{"formula": "cubic Mn3VN", "sg": "Pm-3m, No. 221", "xc": "SevenNet-l3i5 (machine-learned potential)", "Hill shear modulus [GPa]": 107.3, "VRH-averaged elastic modulus E [GPa]": 260.8, "elastic stiffness coefficient c11 [GPa]": 415.9, "elastic stiffness coefficient c12 [GPa]": 21.29, "elastic stiffness coefficient c44 [GPa]": 69.56, "VRH Poisson's ratio": 0.216}
{"formula": "hexagonal Li8GeO6", "sg": "P63cm, No. 185", "xc": "LDA", "Hill shear modulus [GPa]": 57.88, "VRH-averaged elastic modulus E [GPa]": 142.3, "elastic stiffness coefficient c11 [GPa]": 160.3, "elastic stiffness coefficient c12 [GPa]": 53.18, "elastic stiffness coefficient c13 [GPa]": 50.87}
{"formula": "tetragonal KCsF2", "sg": "P4/mmm, No. 123", "xc": "PET-MAD-S 1.6 (machine-learned potential)", "Hill shear modulus [GPa]": 11.32, "VRH-averaged elastic modulus E [GPa]": 29.58, "elastic stiffness coefficient c11 [GPa]": 41.13, "elastic stiffness coefficient c12 [GPa]": 25.40, "elastic stiffness coefficient c13 [GPa]": 9.77, "elastic stiffness coefficient c33 [GPa]": 57.29}
{"formula": "SrAl2Te4", "sg": "I422", "case": "on the lattice of BaAl2Te4", "xc": "PET-OMat-S (machine-learned potential)", "Hill shear modulus [GPa]": 9.01, "VRH-averaged elastic modulus E [GPa]": 22.76, "elastic stiffness coefficient c11 [GPa]": 19.53, "elastic stiffness coefficient c12 [GPa]": 14.41, "elastic stiffness coefficient c13 [GPa]": 7.83, "elastic stiffness coefficient c33 [GPa]": 50.93}
{"formula": "purple plague (AuAl2)", "sg": "Fm-3m", "xc": "CHGNet 0.3.0 (machine-learned potential)", "Hill shear modulus [GPa]": 4.81, "VRH-averaged elastic modulus E [GPa]": 14.23, "elastic stiffness coefficient c11 [GPa]": 113.2, "elastic stiffness coefficient c12 [GPa]": 101.8, "elastic stiffness coefficient c44 [GPa]": 4.30, "VRH Poisson's ratio": 0.477}
{"formula": "rhombohedral V6WN7", "sg": "R-3, No. 148", "xc": "PET-OMat-S (machine-learned potential)", "Hill shear modulus [GPa]": 102.3, "VRH-averaged elastic modulus E [GPa]": 273.4, "elastic stiffness coefficient c11 [GPa]": 424.8, "elastic stiffness coefficient c12 [GPa]": 201.8, "elastic stiffness coefficient c13 [GPa]": 213.7, "elastic stiffness coefficient c33 [GPa]": 401.4}
{"formula": "2H-SiC", "sg": "P63mc", "case": "started as wurtzite", "xc": "PBE", "Hill shear modulus [GPa]": 183.0, "VRH-averaged elastic modulus E [GPa]": 427.5, "elastic stiffness coefficient c11 [GPa]": 491.7, "elastic stiffness coefficient c12 [GPa]": 103.3, "elastic stiffness coefficient c13 [GPa]": 52.31, "measured": "SiC (phase not stated): shear modulus = 179 GPa (ceramic, 293 K, sintered); SiC (α, P63mc): Young's modulus = 410 GPa (ceramic of density 3.10 g/cm3)"}
{"formula": "monoclinic TaVGe2Si2", "sg": "C2, No. 5", "xc": "SevenNet-0 (machine-learned potential)", "Hill shear modulus [GPa]": 57.56, "VRH-averaged elastic modulus E [GPa]": 154.3, "VRH Poisson's ratio": 0.340, "longitudinal sound speed in the polycrystalline material [km/s]": 5.429, "transverse wave speed c_T in a polycrystalline solid [km/s]": 2.671, "θ_D from the mean sound velocity [K]": 363.2}
{"formula": "orthorhombic TaScBa2O6", "sg": "Amm2, No. 38", "xc": "SevenNet-0 (machine-learned potential)", "Hill shear modulus [GPa]": 69.41, "VRH-averaged elastic modulus E [GPa]": 173.3, "VRH Poisson's ratio": 0.248, "longitudinal sound speed in the polycrystalline material [km/s]": 5.513, "transverse wave speed c_T in a polycrystalline solid [km/s]": 3.189, "θ_D from the mean sound velocity [K]": 432.0}
{"formula": "orthorhombic MoW2O9", "sg": "Cmmm, No. 65", "xc": "PET-OMat-S (machine-learned potential)", "Hill shear modulus [GPa]": 107.3, "VRH-averaged elastic modulus E [GPa]": 264.3}
{"formula": "trigonal Zn2HgCd3Te6", "sg": "P3m1, No. 156", "xc": "PET-MAD-S 1.6 (machine-learned potential)", "Hill shear modulus [GPa]": 13.48, "VRH-averaged elastic modulus E [GPa]": 36.39, "elastic stiffness coefficient c11 [GPa]": 58.69, "elastic stiffness coefficient c12 [GPa]": 31.42, "elastic stiffness coefficient c13 [GPa]": 26.95, "elastic stiffness coefficient c33 [GPa]": 76.98}
{"formula": "low quartz (silicon dioxide)", "xc": "LDA", "Hill shear modulus [GPa]": 41.75, "VRH-averaged elastic modulus E [GPa]": 97.93, "elastic stiffness coefficient c11 [GPa]": 88.35, "elastic stiffness coefficient c12 [GPa]": 24.80, "elastic stiffness coefficient c13 [GPa]": 25.58, "measured": "shear modulus = 45 GPa (quartz), Young's modulus = 76 GPa (quartz, single crystal, whisker, tensile along whisker axis), C11 = 86.74 GPa (α-quartz, 298 K, constant electric field), C12 = 6.7 GPa (α-quartz, single crystal, approximately constant field), C13 = 11.9 GPa (α-quartz, 298 K, constant electric field)"}
{"formula": "NaCl-type cuprous chloride", "xc": "PBEsol+D3(BJ)", "Hill shear modulus [GPa]": 11.54, "VRH-averaged elastic modulus E [GPa]": 33.07, "E − E_WZ [meV/atom]": 42.26, "VRH Poisson's ratio": 0.433, "longitudinal sound speed in the polycrystalline material [km/s]": 4.248, "measured": "CuCl (F-43m): Young's modulus = 24.8 GPa; CuCl (zincblende, F-43m): shear modulus = 8.78 GPa (Hill average from single-crystal stiffnesses, ultrasonic pulse), Poisson's ratio = 0.396 (Hill average from single-crystal stiffnesses, ultrasonic pulse), longitudinal speed of sound = 3.512 km/s (Hill average from single-crystal stiffnesses, ultrasonic pulse)"}
{"formula": "HfSiSe", "sg": "P4/nmm", "xc": "PBE", "remark": "doubtful", "Hill shear modulus [GPa]": 62.81, "VRH-averaged elastic modulus E [GPa]": 158.2, "elastic stiffness coefficient c11 [GPa]": 180.9, "elastic stiffness coefficient c12 [GPa]": 110.4, "elastic stiffness coefficient c13 [GPa]": 79.60, "elastic stiffness coefficient c33 [GPa]": 121.1}
{"formula": "InGaTe2", "sg": "R3m", "xc": "PBE+D3(BJ)", "Hill shear modulus [GPa]": 15.83, "VRH-averaged elastic modulus E [GPa]": 39.26, "elastic stiffness coefficient c11 [GPa]": 59.89, "elastic stiffness coefficient c12 [GPa]": 17.00, "elastic stiffness coefficient c13 [GPa]": 12.27, "elastic stiffness coefficient c33 [GPa]": 33.84}
{"formula": "In2GaAlO6", "sg": "R3", "xc": "SevenNet-0 (machine-learned potential)", "Hill shear modulus [GPa]": 69.15, "VRH-averaged elastic modulus E [GPa]": 183.1, "elastic stiffness coefficient c11 [GPa]": 293.9, "elastic stiffness coefficient c12 [GPa]": 142.0, "elastic stiffness coefficient c13 [GPa]": 109.5, "elastic stiffness coefficient c33 [GPa]": 258.9}
{"formula": "α-quartz germanium oxide", "xc": "SevenNet-l3i5 (machine-learned potential)", "Hill shear modulus [GPa]": 25.93, "VRH-averaged elastic modulus E [GPa]": 63.62, "elastic stiffness coefficient c11 [GPa]": 59.67, "elastic stiffness coefficient c12 [GPa]": 21.30, "elastic stiffness coefficient c13 [GPa]": 25.14, "elastic stiffness coefficient c33 [GPa]": 96.80, "measured": "C11 = 64 GPa (single crystal, Brillouin scattering), C12 = 25.1 GPa (single crystal, Brillouin scattering), C13 = 32 GPa (single crystal, Brillouin scattering), C33 = 118.8 GPa (single crystal, Brillouin scattering); GeO2 (amorphous): shear modulus = 18 GPa; GeO2 (amorphous, vitreous): Young's modulus = 43.3 GPa (298 K)"}
{"formula": "cubic AlInCs2Cl6", "sg": "Fm-3m, No. 225", "xc": "PBEsol", "Hill shear modulus [GPa]": 8.86, "VRH-averaged elastic modulus E [GPa]": 23.58, "elastic stiffness coefficient c11 [GPa]": 47.47, "elastic stiffness coefficient c12 [GPa]": 11.08, "elastic stiffness coefficient c44 [GPa]": 5.22}
{"formula": "Ti4GeSi", "sg": "P-6m2", "xc": "PET-OMat-S (machine-learned potential)", "Hill shear modulus [GPa]": 74.17, "VRH-averaged elastic modulus E [GPa]": 187.8, "elastic stiffness coefficient c11 [GPa]": 230.8, "elastic stiffness coefficient c12 [GPa]": 116.9, "elastic stiffness coefficient c13 [GPa]": 53.49, "elastic stiffness coefficient c33 [GPa]": 293.4}
{"formula": "tetragonal Hf2SrPbO6", "sg": "P4/mmm, No. 123", "case": "3 GPa", "xc": "PBE", "Hill shear modulus [GPa]": 97.01, "VRH-averaged elastic modulus E [GPa]": 246.2, "elastic stiffness coefficient c11 [GPa]": 355.9, "elastic stiffness coefficient c12 [GPa]": 88.61, "elastic stiffness coefficient c13 [GPa]": 88.37, "elastic stiffness coefficient c33 [GPa]": 356.8}
{"formula": "rhombohedral VTiCSi", "sg": "R3m, No. 160", "xc": "MACE-MPA-0 (machine-learned potential)", "Hill shear modulus [GPa]": 71.39, "VRH-averaged elastic modulus E [GPa]": 187.6, "elastic stiffness coefficient c11 [GPa]": 277.0, "elastic stiffness coefficient c12 [GPa]": 120.6, "elastic stiffness coefficient c13 [GPa]": 112.7, "elastic stiffness coefficient c33 [GPa]": 264.1}
{"formula": "CsCl-type FeCo", "xc": "SevenNet-l3i5 (machine-learned potential)", "Hill shear modulus [GPa]": 35.95, "VRH-averaged elastic modulus E [GPa]": 91.58, "elastic stiffness coefficient c11 [GPa]": 75.96, "elastic stiffness coefficient c12 [GPa]": 63.28, "elastic stiffness coefficient c44 [GPa]": 91.67, "VRH Poisson's ratio": 0.274}
{"formula": "Fe3Co8Pd", "sg": "P2/m", "xc": "PET-OMat-S (machine-learned potential)", "Hill shear modulus [GPa]": 70.48, "VRH-averaged elastic modulus E [GPa]": 186.0}
{"formula": "fcc titanium", "xc": "MEAM (force field)", "Hill shear modulus [GPa]": 41.97, "VRH-averaged elastic modulus E [GPa]": 111.6, "energy per atom referenced to the P6/mmm structure [meV/atom]": -49.85, "VRH Poisson's ratio": 0.329, "longitudinal sound speed in the polycrystalline material [km/s]": 6.004, "transverse wave speed c_T in a polycrystalline solid [km/s]": 3.029, "measured": "Ti (P63/mmc): shear modulus = 46 GPa (ultrasonic pulse-echo), Young's modulus = 105 GPa (293 K), Poisson's ratio = 0.34 (>99% purity), longitudinal speed of sound = 6071 m/s, or 6.071 km/s, transverse speed of sound = 3000 m/s (mean value)"}
{"formula": "monoclinic Al4Ga4NP7", "sg": "Cm, No. 8", "xc": "PET-OMAD-S (machine-learned potential)", "Hill shear modulus [GPa]": 45.28, "VRH-averaged elastic modulus E [GPa]": 115.5, "VRH Poisson's ratio": 0.276, "theoretical Vickers hardness (H_v, empirical model) [GPa]": 6.837, "longitudinal sound speed in the polycrystalline material [km/s]": 6.573, "transverse wave speed c_T in a polycrystalline solid [km/s]": 3.659}
{"formula": "cubic SnGe", "sg": "F-43m, No. 216", "xc": "GFN1-xTB (tight binding)", "Hill shear modulus [GPa]": 22.67, "VRH-averaged elastic modulus E [GPa]": 60.92, "elastic stiffness coefficient c11 [GPa]": 86.30, "elastic stiffness coefficient c12 [GPa]": 54.35, "elastic stiffness coefficient c44 [GPa]": 28.66}
{"formula": "orthorhombic AlGaAsSb", "sg": "Pmm2, No. 25", "xc": "MACE-MPA-0 (machine-learned potential)", "Hill shear modulus [GPa]": 28.20, "VRH-averaged elastic modulus E [GPa]": 72.41}
{"formula": "hexagonal Ir3Ti3GeSi2", "sg": "P-62m, No. 189", "xc": "MACE-MPA-0 (machine-learned potential)", "Hill shear modulus [GPa]": 74.17, "VRH-averaged elastic modulus E [GPa]": 197.2, "elastic stiffness coefficient c11 [GPa]": 276.3, "elastic stiffness coefficient c12 [GPa]": 131.6, "elastic stiffness coefficient c13 [GPa]": 164.4, "elastic stiffness coefficient c33 [GPa]": 264.4}
{"formula": "orthorhombic Ni3Pd5", "sg": "Cmm2, No. 35", "xc": "PET-OMat-S (machine-learned potential)", "Hill shear modulus [GPa]": 53.26, "VRH-averaged elastic modulus E [GPa]": 144.9, "VRH Poisson's ratio": 0.360, "longitudinal sound speed in the polycrystalline material [km/s]": 4.782, "transverse wave speed c_T in a polycrystalline solid [km/s]": 2.233, "θ_D from the mean sound velocity [K]": 312.4}
{"formula": "trigonal Hg4S3Se", "sg": "P3m1, No. 156", "case": "keeping the Cd4S3Se lattice", "xc": "Stillinger-Weber (force field)", "Hill shear modulus [GPa]": 22.74, "VRH-averaged elastic modulus E [GPa]": 61.22, "elastic stiffness coefficient c11 [GPa]": 98.54, "elastic stiffness coefficient c12 [GPa]": 52.73, "elastic stiffness coefficient c13 [GPa]": 47.81, "elastic stiffness coefficient c33 [GPa]": 102.7}
{"formula": "Al4Se3S", "sg": "P3m1", "xc": "PET-MAD-S 1.6+D3(BJ) (machine-learned potential)", "Hill shear modulus [GPa]": 23.15, "VRH-averaged elastic modulus E [GPa]": 58.06, "elastic stiffness coefficient c11 [GPa]": 105.4, "elastic stiffness coefficient c12 [GPa]": 28.73, "elastic stiffness coefficient c13 [GPa]": 11.76, "elastic stiffness coefficient c33 [GPa]": 58.85}
{"formula": "cubic SrF2", "sg": "Fm-3m", "xc": "MACE-MPA-0 (machine-learned potential)", "Hill shear modulus [GPa]": 33.86, "VRH-averaged elastic modulus E [GPa]": 86.37, "elastic stiffness coefficient c11 [GPa]": 118.7, "elastic stiffness coefficient c12 [GPa]": 36.70, "elastic stiffness coefficient c44 [GPa]": 29.80, "measured": "shear modulus = 34.9 GPa (260 K, Hill average of single-crystal elastic constants), Young's modulus = 89 GPa, C11 = 124 GPa (single crystal), C12 = 44.6 GPa (at room temperature, on a single crystal), C44 = 31.28 GPa (fluorite, single crystal, 300 K, ultrasonic)"}